Measurements on B2Ta (P6/mmm) find a volume of 8.81 Å³/atom (diffraction), a density of 12.54 g/cm³ (hexagonal, theoretical density) and a bulk modulus of 336.3 GPa (AlB2-type hexagonal, powder, equation of state from high-pressure X-ray diffraction). When AlB2-type B<sub>2</sub>Ta (P6/mmm, no. 191) is calculated with r²SCAN, the zero-point volume expansion is 0.76 % of volume, the volume V at T = 300 K is 9.22 Å³ per atom, the theoretical density at a temperature of 300 K is 12.16 g/cc, the bulk modulus K<sub>0</sub> in the static approximation is 314 GPa, the bulk modulus of elasticity at 0 K is 306 GPa and the bulk modulus of elasticity at 300 K is 302 GPa.

We ran r²SCAN on tetragonal Ga<sub>3</sub>Ta<sub>5</sub> (I4/mcm, no. 140) and found that its zero-point volume expansion is 0.25 % of volume, its volume V at T = 300 K is 16.71 Å³ per atom, its theoretical density at a temperature of 300 K is 13.84 g/cc, its bulk modulus K<sub>0</sub> in the static approximation is 194 GPa, its bulk modulus of elasticity at 0 K is 193 GPa and its bulk modulus of elasticity at 300 K is 190 GPa.